Computed values

[DFT-r2SCAN] NiBeZn2S4 (I-42m): mean atomic volume = 17.6 Å3/atom
[SCAN] ordered In0.25Ga0.75As0.5Sb0.5 (Pmm2, #25) (remark: doubtful: it includes the strain energy of another functional's geometry): heat of formation = -0.22 eV/atom
[r2SCAN+rVV10] Ti3Pb (Pm-3m): theoretical E_gap = 0.00 eV
[DFT (LDA)] NiIrMo (P21/m, #11): average DOS within approximately ±0.2 eV of the Fermi level = 0.759 states/eV per atom
[SevenNet-0 (machine-learned potential)] AgNiCo2Mo4 (Pmm2, #25): heat of formation = 0.16 eV/atom
[r2SCAN+D3(BJ)] CH4P2O (P-421m, #113), at 3 GPa: me* = 1.03 mₑ
[rev-vdW-DF2] ordered Hf0.5Zr0.5MoN2 (P3m1, #156): heat of formation = -0.87 eV/atom
[SCAN+rVV10] LaSb (F-43m, #216): mean atomic volume = 47.1 Å3/atom; vs expt.: LaSb (Fm-3m): volume 34.35 Å³/atom (diffraction)
[DFT-HSE06] Sc3InGa2Al4P10 (C2): ρ = 2.977 g cm⁻³, mean nearest-neighbour distance = 2.426 Å, lattice constant a = 5.580 Å, cell length b = 28.90 Å, unit-cell edge length c = 5.581 Å, lattice angle β of the conventional cell = 90.08 deg
[GLLB-SC] ordered PbHgS0.5Se1.5 (P3m1, #156): me* = 0.24 mₑ
[DFT-r2SCAN] Zn2Sb2O7 (C2/m, #12), -1.2% uniaxial strain along [001]: mean atomic volume = 14.2 Å3/atom
[DFT-PBEsol] GaFe2Si (P4/mmm, #123): Debye temperature from elastic constants = 583.7 K
[DFT-HSE06] AuTi4Hf2Sb (Pm, #6): mean atomic volume = 18.3 Å3/atom
[MGGAC] HgAuCsSe2 (Cmme, #67): orientationally averaged effective hole mass (harmonic average) = 0.663 mₑ
[DFT-PBEsol] Ag2O (Pnma, #62): mean atomic volume = 13.8 Å3/atom; vs expt.: Ag2O (Pn-3m): volume 17.98 Å³/atom (diffraction)
[DD-RSH-CAM] GaBPAs (R3m, #160), +1.2% biaxial strain in the (0001) plane: theoretical smallest valence-to-conduction band gap at the same k-point = 1.728 eV
[DFT-HSE06] InAgTeSe (P1, #1), P1 order with 58% unlike pairs: mean atomic volume = 31.1 Å3/atom
[DFT-HSE06] LuSbO4 (I41/a, #88): theoretical smallest valence-to-conduction band gap at the same k-point = 4.322 eV
[DFT-PBEsol] Ga2ZnO4 spinel, +1.6% uniaxial strain along [001] (remark: doubtful): orientationally averaged effective hole mass (harmonic average) = 1.611 mₑ
[DFT-HSE06] Pb2Cd3Se4Te (R3m, #160) (remark: doubtful): me* = 0.25 mₑ
[PET-MAD-S 1.6 (machine-learned potential)] CsAsS3 (Immm): mean atomic volume = 32.2 Å3/atom
[DFT-PBEsol] ScBi3Ti2O9 (C2/m): heat of formation = -2.17 eV/atom
[PET-MAD-S 1.6 (machine-learned potential)] SnSrCu2Se4 (I-42m, #121): incompressibility = 34 GPa
[rev-vdW-DF2] GeSc4Se7 (P-3m1, #164): me* = 0.84 mₑ
[DFT-r2SCAN] Hf2PbBaO6 (Pmm2, #25): mean atomic volume = 14.3 Å3/atom
[PBEsol+D3(BJ)] HgBeGeSe4 (I-4, #82): mean atomic volume = 22.6 Å3/atom
[PET-MAD-S 1.6 (machine-learned potential)] Cu5Ir (R32, #155), -2.25% biaxial strain in the (10-10) plane, other dimensions held: elastic strain energy = 15.80 meV per atom, mean in-plane stress (negative in compression) = -9.843 GPa
[SG4] ordered Mg0.25Cd0.75Se0.25Te0.75 (R3m, #160): mean atomic volume = 32.2 Å3/atom
[DFT-PBEsol] ordered Sn1.5Si1.5Pb (P3m1, #156): heat of formation = 0.28 eV/atom
[DFT (LDA)] GaY2CdO (P4/mmm, #123): heat of formation = -1.31 eV/atom
[DFT (LDA)] rhodochrosite (MnCO3), +2% uniaxial strain along [0001] (remark: doubtful): me* = 1.68 mₑ
[DFT-HSE06] ScLiO2 (R-3m, #166) (remark: doubtful: the cell is unstable against strain in DFT): elastic constant C11 = 237.6 GPa, elastic constant C12 = 65.80 GPa, elastic constant C13 = 46.66 GPa, elastic constant C33 = 308.4 GPa, elastic constant C44 = -11.70 GPa